YTlP2Se6 [P21], neutral Se vacancy (site 2 of 6), 40-atom cell by DSH => theoretical largest spacing between adjacent energy levels near the Fermi level 2.348 eV, theoretical HOMO-LUMO gap 2.348 eV
trigonal SrSbAsO₆ [P312, trigonal] by hybrid DFT (HSE06) => theoretical largest spacing between adjacent energy levels near the Fermi level 5.145 eV, theoretical HOMO-LUMO gap 5.145 eV
orthorhombic lanthanum tantalate, substitutional Sb impurity at the Ta site (Sb_Ta), 1 out of 4 by hybrid DFT (HSE06) => theoretical largest spacing between adjacent energy levels near the Fermi level 5.339 eV, theoretical HOMO-LUMO gap 5.339 eV
orthorhombic SrTiSi₂O₇ [Cmcm, orthorhombic], substitutional Fe impurity at the Si site (Fe_Si), 1 out of 8 by hybrid DFT (HSE06) => theoretical largest spacing between adjacent energy levels near the Fermi level 2.289 eV, theoretical HOMO-LUMO gap 2.289 eV, total spin magnetic moment of the cell 4 μB, highest spin moment of any atom 3.195 μB
cubic copper(I) oxide [Pn-3m, cubic], substitutional Re impurity at the Cu site (Re_Cu), 1 out of 16 by hybrid DFT (HSE06) => theoretical largest spacing between adjacent energy levels near the Fermi level 1.161 eV, theoretical HOMO-LUMO gap 1.161 eV [observed: undoped Cu2O (cuprite, Pn-3m): band gap 2.1 eV]
γ-silicon nitride [Fd-3m, cubic] by DSH => theoretical largest spacing between adjacent energy levels near the Fermi level 5.465 eV, theoretical HOMO-LUMO gap 5.465 eV [observed: band gap 4.8 eV (cubic spinel, powder, soft X-ray absorption and emission spectroscopy)]
hexagonal ordered Si₀.₅Ge₀.₅ [P-6m2, hexagonal] by optB88-vdW => theoretical largest spacing between adjacent energy levels near the Fermi level 0.287 eV, theoretical HOMO-LUMO gap 0.287 eV [observed: Si0.5Ge0.5 (alloy, amorphous): optical gap 1.43 eV (film, hydrogenated a-Si,Ge:H, about 50 at.% Ge, magnetron sputtered, Tauc plot)]
NiBi₂F₈, 2D sheet by r2SCAN+rVV10 => theoretical largest spacing between adjacent energy levels near the Fermi level 2.755 eV, theoretical HOMO-LUMO gap 2.755 eV